| crystal | space group | case | theory | remark | average volume per atom [Å³ per atom] | measured |
|---|---|---|---|---|---|---|
| Ta8Zn | I4/mmm | - | PET-OMAD-S (machine-learned potential) | - | 17 | - |
| WPt2Cd | P4/mmm | - | PET-OMat-S (machine-learned potential) | - | 17 | - |
| Ti4Co2CuIn4 | P2/m | - | DFT-r2SCAN | - | 17 | - |
| Al7PSb6 | I-4m2 | +0.5% [100] uniaxial strain | PET-MAD-S 1.6+D3(BJ) (machine-learned potential) | - | 28 | - |
| Pb3Zn2Se2Te3 | R3m | - | DFT-r2SCAN | - | 30 | - |
| CrS | P63/mmc | - | DFT-r2SCAN | not the ground state; doubtful | 17 | volume 14.81 Å³/atom (diffraction) |
| C8H7BrO2 | P-1 | at 2 GPa | rVV10 | doubtful: the cell isn't fully relaxed | 9 | C8H7BrO2 (P-1) at ambient pressure: volume 10.70 Å³/atom (173 K, diffraction) |
| Nb3Mo2Al | P4/mmm | - | DFT-PBEsol | - | 16 | - |
| Mo3Te4 | R-3 | -1% uniaxial strain along [0001] | HISS | - | 26 | unstrained Mo3Te4 (R-3): volume 24.94 Å³/atom (293 K, diffraction) |
| YAg2Ga2 | I4/mmm | external pressure of 10 GPa | PET-OMat-S (machine-learned potential) | - | 18 | - |
| W3VSe8 | P-6m2 | +1.6% biaxial strain in the (10-10) plane | rev-vdW-DF2 | - | 21 | - |
| SrAgAl3Ga3 | P4mm | -1% equibiaxial strain in (100) | DFT-HSE06 | - | 20 | - |
| C10H4Bi2S2 | P21/c | - | HSE06+D3(BJ) | - | 14 | - |
| tetragonal Pt2Si | - | - | r2SCAN-L | - | 16 | volume 15.49 Å³/atom (diffraction) |
| SrPt4Sn | F-43m | - | AM05 | - | 19 | - |
| ScAsS | P4/nmm | - | optPBE-vdW | - | 19 | - |